Computed values

LDA predicts that the (110) surface of Ni3Te2Se4 (C2/m) (7.2 Å film) has a computed band gap of 0.0 eV.

WC predicts that Y2Ga2Se (R-3m) has a computed band gap of 0.0 eV.

In experiments on InP (P63mc), the band gap is 1.42 eV (nanostructure, 300 K, photoluminescence). M05-2X predicts that wurtzite indium phosphide (P6_3mc) has a computed band gap of 3.4 eV.

HSE03 predicts that a two-dimensional structure of CrSb3S8 (R-3m) (2 layers thick) has a computed band gap of 0.0 eV.